At the PBE level, InCu₇O₄ (space group C2/m, no. 12) (remark: without LO-TO splitting) shows a highest Γ-point phonon frequency of 626 cm-1.
According to PET-MAD-S 1.6 (machine-learned potential), HfZrSiTa (space group Pm, no. 6) (remark: without LO-TO splitting) has a highest Γ-point phonon frequency of 421 cm-1.
At the rigid-ion Morse (force field) level, ordered Mg₀.₄Zn₀.₆O (space group R3m, no. 160) (remark: without LO-TO splitting) shows a highest Γ-point phonon frequency of 710 cm-1.
At the SevenNet-0 (machine-learned potential) level, Co₂Pd₃Ni₃Ge₈ (space group Pm, no. 6) (remark: without LO-TO splitting) shows a highest Γ-point phonon frequency of 269 cm-1.
At the PBEsol level, naquite (FeSi) (-0.8% strain applied along the [111] axis) (remark: without LO-TO splitting) shows a highest Γ-point phonon frequency of 489 cm-1. As measured, unstrained FeSi (cubic B20, P213) has a highest zone-centre phonon of 436 cm⁻¹ (Raman scattering).
According to SevenNet-0 (machine-learned potential), Li₆NBr₃ (space group Fm3̄m, no. 225) (remark: without LO-TO splitting) has a highest Γ-point phonon frequency of 579 cm-1.
According to PBE+D3(BJ), InGaSSe (space group P6̄m2, no. 187) (+1.5% biaxial strain parallel to (0001)) (remark: without LO-TO splitting) has a highest Γ-point phonon frequency of 305 cm-1.
At the SevenNet-0 (machine-learned potential) level, Sr₂HfZrO₆ (space group Amm2, no. 38) (remark: without LO-TO splitting) shows a highest Γ-point phonon frequency of 764 cm-1.
According to PET-OMAD-S (machine-learned potential), ZrTiCu2 (space group Amm2) (remark: without LO-TO splitting) has a highest Γ-point phonon frequency of 253 cm-1.
At the EAM (force field) level, TiPt₄Al (space group F4̄3m, no. 216) (remark: without LO-TO splitting) shows a highest Γ-point phonon frequency of 211 cm-1.
According to PET-OMat-S (machine-learned potential), TaN (space group P6₃/mmc, no. 194) (-3% biaxial strain parallel to (0001)) (remark: without LO-TO splitting) has a highest Γ-point phonon frequency of 554 cm-1.
According to PET-MAD-S 1.6 (machine-learned potential), ordered HgS₀.₂₅Se₀.₇₅ (space group P3m1, no. 156) (remark: without LO-TO splitting) has a highest Γ-point phonon frequency of 239 cm-1.
According to LDA, ordered Mg₀.₅Zn₀.₅Cl₂ (space group P4̄m2, no. 115) (remark: without LO-TO splitting) has a highest Γ-point phonon frequency of 429 cm-1.
According to PBEsol, TlLuTe2 (space group R-3m) (remark: without LO-TO splitting) has a highest Γ-point phonon frequency of 149 cm-1.
According to PBE, PbMgSeTe (space group R3m, no. 160) (remark: without LO-TO splitting) has a highest Γ-point phonon frequency of 193 cm-1.
At the LDA level, GaAl₂AsSb₂ (space group Cm, no. 8) (remark: without LO-TO splitting) shows a highest Γ-point phonon frequency of 347 cm-1.
According to PET-OMat-S (machine-learned potential), Sc₂CoSiAs₄ (space group P6̄m2, no. 187) (remark: without LO-TO splitting) has a highest Γ-point phonon frequency of 337 cm-1.
At the SevenNet-0 (machine-learned potential) level, anduoite (RuAs₂) (+0.5% strain applied along the [010] axis) (remark: without LO-TO splitting) shows a highest Γ-point phonon frequency of 227 cm-1.
At the PBE level, NaSn2 (space group Fd-3m) (remark: without LO-TO splitting) shows a highest Γ-point phonon frequency of 196 cm-1.
At the PBEsol level, anatase TiO2 (space group I41/amd) (+2.4% uniaxial strain along [001]) (remark: without LO-TO splitting) shows a highest Γ-point phonon frequency of 630 cm-1. When unstrained TiO2 (anatase, I41/amd) is measured, the highest zone-centre phonon is 639 cm⁻¹ (powder, Raman).
According to AM05, ScPb₂BiO₆ (space group Fm3̄m, no. 225) (remark: without LO-TO splitting) has a highest Γ-point phonon frequency of 763 cm-1.
At the r²SCAN level, InGaAlAs₃ (space group P3m1, no. 156) (remark: without LO-TO splitting) shows a highest Γ-point phonon frequency of 362 cm-1.
At the MACE-MPA-0 (machine-learned potential) level, SrLa2SnO6 (space group R32) (remark: without LO-TO splitting) shows a highest Γ-point phonon frequency of 603 cm-1.
According to PET-OMat-S (machine-learned potential), BaCaNI (space group Pmm2, no. 25) (remark: without LO-TO splitting) has a highest Γ-point phonon frequency of 399 cm-1.